First-principles data

formula  symmetry  case  experiment  functional  remark  result
Nb$_{4}$TiN$_{5}$  I4/mmm, No. 139  -0.5% biaxial strain in the (100) plane  -  r2SCAN  -  lattice constant c 22.05 Å; density 7.780 g/cm³; mean distance to the nearest neighbour 2.146 Å; shortest distance from N to its first shell of neighbours 2.041 Å; longest distance from N to its first shell of neighbours 2.275 Å; strain normal to the (100) plane 0.428 %
ordered Si$_{0.5}$Ge$_{0.25}$Sn$_{0.25}$  R3m, No. 160  +2.4% uniaxial strain along [1-100], other dimensions held  -  GFN1-xTB (tight binding)  -  energy relative to the unstrained cell 4.618 meV/atom; uniaxial stress, positive in tension 2.374 GPa
GaN  -  -2% biaxial strain in the (0001) plane  unstrained GaN (P63mc): highest zone-centre phonon = 692 cm⁻¹ (300 K, inelastic x-ray scattering)  PET-MAD-S 1.6 (machine-learned potential)  without LO-TO splitting  highest zone-center phonon 703 cm-1
W3MoO12  I4mm  at 2 GPa  -  PET-MAD-S 1.6 (machine-learned potential)  -  volume 13.8 Å³/atom
SnPSe$_{3}$  P2$_{1}$/c, No. 14  -3% uniaxial strain along [100]  unstrained SnPSe3 (P21/c): band gap = 1.73 eV (single crystal)  HSEsol  -  computed band gap 1.91 eV
ordered SrHf$_{0.5}$Ti$_{0.5}$O$_{3}$  C2/m, No. 12  -  -  MS2  doubtful  hole mass (harmonic mean over directions) 1.642 m_e
hexagonal Na$_{2}$CO$_{3}$  -  -  Na2CO3 (C2/m): volume = 11.52 Å³/atom (diffraction)  PBE+D3(BJ)  -  volume 12.2 Å³/atom
Ta$_{2}$Nb$_{3}$TiC$_{6}$  Pm, No. 6  -3.6% uniaxial strain along [010]  -  PBEsol  -  volume 10.6 Å³/atom